Calculated properties

GdBi2O4Cl in P4/mmm, -3% biaxial strain in the (001) plane by PBE0 → mean atomic volume 16 Å3/atom [observed: unstrained GdBi2O4Cl (P4/mmm): volume = 16.75 Å³/atom (diffraction)]
TiRuSi in Pnma, no. 62, under biaxial strain of -3% in the (001) plane by DFT-PBEsol → mean atomic volume 14 Å3/atom [observed: unstrained TiRuSi (Ima2): volume = 14.16 Å³/atom (diffraction)]
C2H4N2S2 in P21/c by rVV10 → mean atomic volume 12 Å3/atom
C5H8F4N2O in C2/c, no. 15, at 1.5 GPa by PET-OMat-S+D3(BJ) (machine-learned potential) → mean atomic volume 8 Å3/atom [observed: C5H8F4N2O (C2/c) at ambient pressure: volume = 9.04 Å³/atom (93 K, diffraction)]
YRu2Li3 in P6/mmm, no. 191 by PET-OMat-S (machine-learned potential) → mean atomic volume 16 Å3/atom
In3Ga5As8 in R3m, no. 160, at 1 GPa by DFT (r2SCAN) → mean atomic volume 25 Å3/atom
Sr3Ag2Zn2P4 in P-3m1, -1.2% biaxial strain in the (10-10) plane by PET-OMat-S (machine-learned potential) → mean atomic volume 22 Å3/atom
chalcopyrite ZnGeP2 in I-42d, -1% biaxial strain in the (110) plane by GAM → mean atomic volume 20 Å3/atom [observed: unstrained ZnGeP2 (I-42d): volume = 20.05 Å³/atom (diffraction)]
Ga4AlAs3Sb2 in Imm2, no. 44, at 2 GPa by DFT-PBEsol → mean atomic volume 24 Å3/atom
Au4AgCuAl2 in R-3m, no. 166 by EAM (force field) → mean atomic volume 17 Å3/atom
WO2 in Pbca by DFT (r2SCAN) → mean atomic volume 11 Å3/atom [observed: WO2 (P21/c): volume = 11.09 Å³/atom (diffraction)]
α-SnO in P4/nmm, -2.4% uniaxial strain along [110] by HSE06+D3(BJ) → mean atomic volume 16 Å3/atom [observed: unstrained SnO (P4/nmm): volume = 17.48 Å³/atom (diffraction)]
InGaAlSb3 in Cm, +1.5% uniaxial strain along [001] by DFT-PBEsol → mean atomic volume 31 Å3/atom
AlZrSc5Sn in Amm2 by DFT-PBEsol → mean atomic volume 21 Å3/atom
CaSn2S3 in P-3m1, no. 164, at 4.5 GPa by PBEsol+D3(BJ) → mean atomic volume 21 Å3/atom
CsRbMgCrH6 in P3m1, spins alternating (0001) planes by DFT-PBEsol → mean atomic volume 16 Å3/atom